Computed values

Crystal; Symmetry; Case; expt.; Theory; Remark; Result
FeCo3Si2; C2/m; at 5 GPa; -; HSE12s; -; "density of states within about 0.2 eV of the Fermi level 0.092 states/eV per atom; spin polarisation near the Fermi level 97.14 %; largest spin moment on one atom 3.430 μB"
Fe2Pd5; No. 71; -; -; MACE-MPA-0 (machine-learned potential); -; volume 14.7 Å³ per atom
Np; No. 62; -; Debye temperature = 163 K (298 K, calorimetric); r2SCAN; -; elastic Debye temperature 282.9 K
Ca2AgCuAs2; No. 187; -; -; HSE06; -; calculated band gap 0.62 eV
K4CdCl6; No. 167; +1.5% (0001) biaxial strain; -; OFR2; -; calculated smallest direct gap 4.245 eV
Zr3NiO; No. 63; +0.75% (010) biaxial strain; -; PBEsol; doubtful: the average over energy may be far from the value at the Fermi level itself, and can even change the other way; density of states within about 0.2 eV of the Fermi level 0.673 states/eV per atom
HfZrIr6B; F-43m; -1.5% biaxial strain in the (001) plane; -; PBEsol; -; volume 14.1 Å³ per atom
CaMg2Hf9N3; P-3m1; -; -; r2SCAN; -; density of states within about 0.4 eV of the Fermi level 0.574 states/eV per atom
Sc4AsTe2Se; I4/mmm; -; -; PBEsol; -; density of states within about 0.2 eV of the Fermi level 0.488 states/eV per atom
BeCP2; No. 122; -; -; r2SCAN; -; "elastic constant C33 168.4 GPa; elastic constant C44 17.73 GPa; Poisson's ratio (Hill average) 0.307; longitudinal speed of sound in a polycrystal 6.299 km/s; transverse speed of sound in a polycrystal 3.322 km/s; elastic Debye temperature 412.4 K"
MnGe3S2Te2; R-3m; -; -; PBEsol; -; magnetic moment 0.62 μB per atom
TlI-type SnS; -; +2% (001) biaxial strain; unstrained SnS (Pnma): volume = 24.31 Å³/atom (diffraction); HSE06; -; volume 25.2 Å³ per atom
Hg3Be5S7Se; P3m1; +1.6% biaxial strain in the (10-10) plane; -; HSE06; -; "calculated smallest direct gap 1.135 eV; energy relative to the unstrained cell 4.759 meV/atom; mean in-plane stress, positive in tension 2.462 GPa"
coesite (SiO2); C2/c; -1% biaxial strain in the (100) plane; -; Vashishta (force field); -; "energy relative to the unstrained cell 0.705 meV/atom; mean in-plane stress, positive in tension -0.966 GPa"
Zr3GeP; No. 2; -; -; PET-OMAD-S (machine-learned potential); -; bulk modulus 115 GPa
La3CuN3; No. 123; -; -; PBEsol; without LO-TO splitting; highest zone-center phonon 609 cm⁻¹
Cr2Ir2Co2GaSi; P-4m2; -; -; PBEsol; doubtful; "magnetocrystalline anisotropy (positive for an easy axis) -0.029 meV/atom; magnetocrystalline anisotropy per volume (positive for an easy axis) -0.381 MJ/m³"
Ba2WCuO6; No. 139; +2% (001) biaxial strain; -; r2SCAN; -; magnetic moment 0.10 μB per atom
LaMgBi2; No. 139; -; -; HISS; -; calculated band gap 0.00 eV
Nb3Mo2Ru; No. 65; -; -; PET-OMAD-S (machine-learned potential); -; formation energy -0.19 eV per atom
SmSF; No. 129; pressurized to 4 GPa; SmSF (P4/nmm) at ambient pressure: band gap = 2.53 eV (optical absorption edge); PBEsol; -; calculated band gap 0.00 eV
C2H8Cl2N4O2Zn; No. 2; -; a = 6.275, b = 6.835 Å (X-ray structure analysis, on the paper's own axes); HSE06+D3; -; "lattice constant a 6.180 Å; lattice constant b 6.763 Å; lattice constant c 11.48 Å; density 1.973 g/cm³; mean distance to the nearest neighbour 1.243 Å"
SiGa; No. 119; -; -; revTPSS; doubtful: it includes the strain energy of another functional's geometry; formation energy 0.18 eV per atom
η-AuSn4; Ccce; +3.6% uniaxial strain along [100]; "AuSn4 (Ccce): a = 6.547, b = 11.757, c = 6.496 Å (X-ray diffraction, on the paper's own axes); unstrained AuSn4 (η, PtSn4 type, Aea2): density = 9.2 g/cm³"; r2SCAN; -; "lattice constant a 6.726 Å; lattice constant b 11.79 Å; lattice constant c 6.512 Å; density 8.643 g/cm³; mean distance to the nearest neighbour 2.896 Å; shortest distance from Au to its first shell of neighbours 2.896 Å"